Calculated properties

## Pb2STe [R-3m]
PBEsol results
cell volume per atom: 29 A^3/atom

## Fe6PtCo [P4/mmm], +3% (110) biaxial strain
PBEsol results
cell volume per atom: 12 A^3/atom

## LuYZrTa [Pmm2], -2.25% biaxial strain in the (001) plane
optB88-vdW results
cell volume per atom: 24 A^3/atom

## w-BN [P63mc], +1% uniaxial strain along [0001]
r²SCAN results
cell volume per atom: 6 A^3/atom
lab value: unstrained BN (F-43m): volume = 5.91 Å³/atom (diffraction)

## Rb3Ge3Br2ClI6 [Cm], +1.5% (001) biaxial strain, out-of-plane dimension fixed
PBEsol results
calculated Eg^dir: 0.593 eV

## HfMo2IrO8 [C2/m]
PBE results
remark: doubtful
largest atomic spin magnetic moment: 0.808 μB

## Ni3Ag3Sn2 [Pmm2], ε_[001] = +0.8%, uniaxial
PBE results
average DOS within approximately ±0.2 eV of the Fermi level: 0.608 states/eV per atom
strain energy Es: 0.052 meV/atom
uniaxial stress (tension positive): 0.317 GPa

## HfZrTi2O8 [P2/m]
PBE results
remark: doubtful
hole conductivity effective mass (directional harmonic mean): 0.646 mₑ

## NaBaSnBiO6 [F-43m]
MACE-MPA-0 (machine-learned potential) results
cell volume per atom: 15 A^3/atom

## HfNb2N3 [Immm], with the lattice vectors of HfZr2N3
PBEsol results
average DOS within approximately ±0.2 eV of the Fermi level: 0.326 states/eV per atom

## InGaAsSb [Pmm2]
optB88-vdW results
remark: doubtful: it includes the strain energy of another functional's geometry
formation energy from the elements: -0.1 eV/atom

## Nb2RhGa [Pmmm]
PET-OMat-S (machine-learned potential) results
bulk modulus K: 173 GPa

## K3As [P63/mmc]
LDA results
density ρ: 2.341 g cm⁻³
average distance from each atom to its closest neighbor: 3.272 angstrom
unit-cell parameter a: 5.626 angstrom
c lattice constant: 9.952 angstrom
⟨d⟩ from the As site to its 5 NNs: 3.267 angstrom
lab value: density = 2.14 g/cm³ (hexagonal, calculated from crystal structure), a = 5.794, c = 10.242 Å (hexagonal)

## CsRbSnCl6 [F-43m]
HSE06 results
calculated band gap Eg: 3.9 eV

## CO2 [P6322]
SevenNet-0 (machine-learned potential) results
formation energy from the elements: -0.7 eV/atom

## MnCd3 [P4/mmm]
PET-OMat-S (machine-learned potential) results
remark: doubtful: it relaxed to a cell whose proportions differ from the given one's by over 8%
isotropic shear modulus μ (Hill approximation): 27.65 GPa
aggregate Young's modulus Y (VRH): 69.50 GPa
second-order elastic constant C11: 60.47 GPa
second-order elastic constant C12: 41.57 GPa
second-order elastic constant C13: 40.92 GPa
second-order elastic constant C33: 61.11 GPa